DFT results

formula & space group & system & method & average volume per atom [Å³ per atom] & experiment \\
\hline
LiLuO$_2$ & No. 141 & -0.75% biaxial strain in the (110) plane & AM05 & 11.7 & - \\
CeAuOS & No. 67 & - & PET-OMat-S (machine-learned potential) & 18.8 & - \\
HfZrGe2O8 & Pm & - & SevenNet-l3i5 (machine-learned potential) & 11.8 & - \\
ScWN3 & R3c & - & vdW-DF3-opt1 & 11.4 & - \\
AuS$_2$Cl & No. 20 & +0.5% uniaxial strain along [100] & r2SCAN+D3(BJ) & 24.3 & - \\
Pb$_4$SnSe$_2$Te$_3$ & No. 166 & - & GFN1-xTB (tight binding) & 27.5 & - \\
C$_4$Cl$_3$CoO$_4$Pb & No. 146 & - & rVV10 & 20.0 & - \\
Ca4Ag3Ge & R-3m & at 4.5 GPa & PET-MAD-S 1.6 (machine-learned potential) & 22.4 & - \\
Au$_4$CuBi$_4$ & No. 121 & at 6 GPa & r2SCAN+D3(BJ)+SOC & 22.3 & - \\
Y$_3$SiN & No. 63 & +1% biaxial strain in the (001) plane & PET-OMat-S (machine-learned potential) & 21.2 & - \\
MgAl2Se4 & I-4 & - & r2SCAN & 25.5 & - \\
RuRhCo$_2$Al$_4$ & No. 139 & -1.5% biaxial strain in the (001) plane & PBEsol & 12.0 & - \\
MgBeZn4S6 & Cm & +1% uniaxial strain along [100] & PBEsol & 18.9 & - \\
C6H2B2Cl2O4 & P-1 & - & r2SCAN+D3(BJ) & 12.8 & volume 13.04 Å³/atom (100 K, diffraction) \\
Hf$_3$Br$_2$Cl$_4$ & No. 156 & - & PET-OMat-S+D3(BJ) (machine-learned potential) & 22.1 & - \\
LiIn$_2$F$_6$ & No. 150 & - & SevenNet-l3i5 (machine-learned potential) & 14.9 & - \\